First-principles data

| Crystal | Symmetry | System | Theory | Remark | Volume [A^3/atom] | expt. |
|---|---|---|---|---|---|---|
| InAlAsSb | Pm | - | PBE+D3 | - | 29 | - |
| Mg3ZnO4 | Pm-3m | - | PBE+D4 | - | 10 | - |
| SrNi2As2 | I4/mmm | - | DFT-PBE | - | 18 | - |
| Cs2HgCl4 | P21 | - | DFT (LDA) | doubtful: it relaxed to a cell whose proportions differ from the given one's by over 8% | 32 | Cs2HgCl4 (Pnma): volume = 35.76 Å³/atom (295 K, diffraction) |
| cubic Mo4GaSe8 | - | +1% biaxial strain in the (111) plane | DFT-PBEsol | doubtful: the cells may differ in a second way, such as a distortion that only some of them made, so their differences needn't come from the stated change | 20 | unstrained Mo4GaSe8 (F-43m): volume = 20.17 Å³/atom (100 K, diffraction) |
| CdHgS2 | Cm | -1% uniaxial strain along [100] | AM05 | - | 25 | - |
| Sr3Ni2O6 | R-3c | - | PBE+U | - | 13 | - |
| alpha-Sn | - | - | DFT-PBEsol | - | 35 | volume = 34.19 Å³/atom (diffraction) |
| Ga3Al3P5As | Pmm2 | - | DFT-PBE | - | 21 | - |
| TaGaP | P-62m | - | MACE-MPA-0 (machine-learned potential) | - | 16 | - |
| C16 Zr2Ni | I4/mcm | - | DFT-PBEsol | - | 18 | volume = 18.47 Å³/atom (diffraction) |
| epsilon-Cu3Sn | Pmmn | - | BLYP | - | 16 | volume = 14.05 Å³/atom (diffraction) |
| GeSi3C3Sn | Cm | - | DFT-PBEsol | - | 14 | - |
| SiC | Cm | +1.6% uniaxial strain along [010] | Tersoff (force field) | doubtful: it relaxed to a cell whose proportions differ from the given one's by over 8% | 11 | unstrained SiC (R3m): volume = 10.35 Å³/atom (diffraction) |
| AgFeCrF6 | P42nm | - | PBE+U | - | 14 | - |
| PdNi | R-3m | - | DFT-PBEsol | - | 13 | - |
| PtPdGe2 | Pmc21 | +1% uniaxial strain along [001] | DFT-PBEsol | - | 16 | - |
| B2NP | R3m | +1.6% uniaxial strain along [0001] | PET-MAD-S 1.6 (machine-learned potential) | - | 9 | - |
| La3AlO6 | R32 | - | DFT-PBEsol | - | 15 | - |
| GaAl2PAs2 | P3m1 | -3.6% biaxial strain in the (0001) plane | GFN1-xTB (tight binding) | - | 21 | - |
| SiWO5 | I4mm | - | DFT-PBE | - | 15 | - |
| tetragonal perovskite PbTiO3 | - | - | SCAN | - | 13 | volume = 12.62 Å³/atom (298 K, diffraction) |
| TaNb3S8 | P2/m | - | GFN1-xTB (tight binding) | doubtful: this method may have relaxed the cell to another structure than the given one | 16 | - |
| V4CN3 | Pm-3m | at 7.5 GPa | GFN1-xTB (tight binding) | - | 8 | - |
| VNbSiN | R3m | at 6 GPa | PET-OMat-S (machine-learned potential) | - | 12 | - |
| V2AlGaO6 | R3 | - | DFT-PBEsol | - | 10 | - |
| TiTa2CN2 | P-6m2 | - | DFT-PBEsol | - | 11 | - |
| Ga2B3N4P | R3m | - | PBE+D3(BJ) | - | 9 | - |
| 6H-ZnSe | - | started as P63mc | SevenNet-0+D3(BJ) (machine-learned potential) | - | 23 | ZnSe (F-43m): volume = 22.55 Å³/atom (diffraction) |
| cinnabar-type HgSe | P3121 | +3% biaxial strain in the (10-10) plane | DFT-PBEsol | - | 26 | unstrained HgSe (F-43m): volume = 28.07 Å³/atom (diffraction) |
| WS2 | P21/c | -3% uniaxial strain along [001] | DFT-PBEsol | - | 16 | unstrained WS2 (R3m): volume = 17.74 Å³/atom (diffraction) |
| CaZrO3 | P3m1 | -2% biaxial strain in the (0001) plane | DFT-PBE | - | 13 | unstrained CaZrO3 (Pm-3m): volume = 12.99 Å³/atom (diffraction) |